α-SnO (-1.2% biaxial strain in the (001) plane) was studied in optB88-vdW (remark: doubtful: the pseudopotential, basis or grid may have caused an error; without LO-TO splitting), where its highest-frequency Γ mode without LO–TO splitting equals 448 cm^-1.
Within PBE, copper gallium aluminum oxide (Cu2GaAlO4) (P2/m, #10) (remark: without LO-TO splitting) is found to have a highest-frequency Γ mode without LO–TO splitting of 703 cm^-1.
Al1 As1 P1 Sb1 (R3m, #160) was studied in LDA (remark: without LO-TO splitting), where its highest-frequency Γ mode without LO–TO splitting equals 475 cm^-1.
Measurements on unstrained TiO2 (anatase, I41/amd) find a highest zone-centre phonon of 639 cm⁻¹ (powder, Raman). anatase (TiO2) (-1% uniaxial strain along [001]) was studied in LDA (remark: without LO-TO splitting), where its highest-frequency Γ mode without LO–TO splitting equals 638 cm^-1.
C3 Ge1 Ta4 (P-43m, #215) was studied in PET-MAD-S 1.6 (machine-learned potential) (remark: without LO-TO splitting), where its highest-frequency Γ mode without LO–TO splitting equals 699 cm^-1.
Within PBEsol, H2 O3 P1 Rb1 Te1 (Cm, #8) (remark: without LO-TO splitting) is found to have a highest-frequency Γ mode without LO–TO splitting of 2356 cm^-1.
Within GFN1-xTB (tight binding), hcp Ag (P63/mmc) (+3% biaxial strain in the (0001) plane, other dimensions held) (remark: without LO-TO splitting) is found to have a highest-frequency Γ mode without LO–TO splitting of 144 cm^-1.
sodium iron manganese oxide (NaFeMnO4) (Imma, #74) was studied in PET-OMat-S (machine-learned potential) (remark: not the ground state; without LO-TO splitting), where its highest-frequency Γ mode without LO–TO splitting equals 625 cm^-1.
When Si0.5Ge0.5 (diamond-type random alloy, Fd-3m) is measured, the highest zone-centre phonon is 490 cm⁻¹ (film, 300 K, Raman scattering). Within BLYP, SiGe (P-3m1) (+1.6% biaxial strain in the (11-20) plane) (remark: without LO-TO splitting) is found to have a highest-frequency Γ mode without LO–TO splitting of 439 cm^-1.
Within PBE, SnGeC14 (P-4m2) (+0.5% biaxial strain in the (001) plane) (remark: without LO-TO splitting) is found to have a highest-frequency Γ mode without LO–TO splitting of 1179 cm^-1.
Al2CS (R3m) (-0.5% uniaxial strain along [1-100]) was studied in PET-OMAD-S (machine-learned potential) (remark: without LO-TO splitting), where its highest-frequency Γ mode without LO–TO splitting equals 727 cm^-1.
Within EAM (force field), the Co-Pt-Cu compound Co3Pt2Cu3 (P4mm, #99) (remark: without LO-TO splitting) is found to have a highest-frequency Γ mode without LO–TO splitting of 278 cm^-1.
anti-CdI2-type Ti2O (P-3m1) (-1.5% biaxial strain in the (0001) plane) was studied in PBE (remark: without LO-TO splitting), where its highest-frequency Γ mode without LO–TO splitting equals 489 cm^-1.
In the lab, unstrained MoSi2 (I4/mmm) shows a highest zone-centre phonon of 440 cm⁻¹ (Raman scattering). Within PBE, alpha-MoSi2 (+1.2% uniaxial strain along [001]) (remark: without LO-TO splitting) is found to have a highest-frequency Γ mode without LO–TO splitting of 405 cm^-1.
Within PBEsol, yttrium aluminum nitride (Y4AlN5) (I4/mmm, #139) (on the lattice of Sc4AlN5) (remark: without LO-TO splitting) is found to have a highest-frequency Γ mode without LO–TO splitting of 917 cm^-1.
Within PBEsol, ordered Sc0.5In0.5N (P3m1, #156) (-3% biaxial strain in the (0001) plane) (remark: without LO-TO splitting) is found to have a highest-frequency Γ mode without LO–TO splitting of 590 cm^-1.